Calculated properties

ordered W<sub>0.5</sub>Mo<sub>0.5</sub>O<sub>3</sub> (Pm)
functional: rVV10
calculated lowest direct band-gap energy E<sub>dir</sub>: 2.381 eV

rock-salt calcium monoselenide (Fm-3m), (001)-oriented surface, thickness t = 14.9 Å
functional: HSE06@PBE
calculated lowest direct band-gap energy E<sub>dir</sub>: 3.327 eV
measured: bulk CaSe (NaCl type, Fm-3m): smallest direct gap 4.9 eV (single crystal, 2 K, direct gap at X point)

CsTlClBr (P4mm)
functional: HSE06@PBE
calculated lowest direct band-gap energy E<sub>dir</sub>: 3.692 eV

α-CsCl (Pm-3m), (110) surface, 14.4 Å film
functional: HSE06@PBE
calculated lowest direct band-gap energy E<sub>dir</sub>: 5.669 eV
measured: bulk CsCl (Pm-3m): band gap 8.3 eV

In2AlPAs2 (Cm)
functional: hybrid DFT (HSE06)
remark: doubtful: the result may owe much to the strain of another method's geometry
calculated lowest direct band-gap energy E<sub>dir</sub>: 1.750 eV

beta-NaFeO2-type magnesium silicon nitride, (010)-oriented surface, thickness t = 9.7 Å
functional: HSE06@PBE
calculated lowest direct band-gap energy E<sub>dir</sub>: 4.479 eV
measured: MgSiN2 (Pna21): smallest direct gap 6.35 eV (film, optical transmittance)

SnGeSe2 (Pmc21), sheet, 2 layers
functional: rev-vdW-DF2
calculated lowest direct band-gap energy E<sub>dir</sub>: 0.913 eV

Mg3P2 (P-3m1), (11-20) surface, 12.4 Å film
functional: DFT-PBEsol
calculated lowest direct band-gap energy E<sub>dir</sub>: 0.920 eV
measured: bulk Mg3P2 (Ia-3): band gap 1.6 eV (approximate value)

alpha-quartz SiO2 (P3121), (0001) surface, 7.3 Å film
functional: HSE06@PBE
calculated lowest direct band-gap energy E<sub>dir</sub>: 5.439 eV
measured: bulk SiO2 (P42/mnm): optical gap 8.75 eV (single crystal, 290 K, optical absorption threshold)

rutile GeO2 (P42/mnm), (100) surface, 9.0 Å film
functional: PBE+D3(BJ)
calculated lowest direct band-gap energy E<sub>dir</sub>: 1.965 eV
measured: bulk GeO2 (rutile, P42/mnm): band gap 4.68 eV

Ba2ZnMoO6 (Fm-3m)
functional: PBEsol0
calculated lowest direct band-gap energy E<sub>dir</sub>: 4.318 eV

gallium sesquioxide, slab cut parallel to the (100) plane, roughly 12 angstroms thick
functional: HSE06@PBE
calculated lowest direct band-gap energy E<sub>dir</sub>: 4.194 eV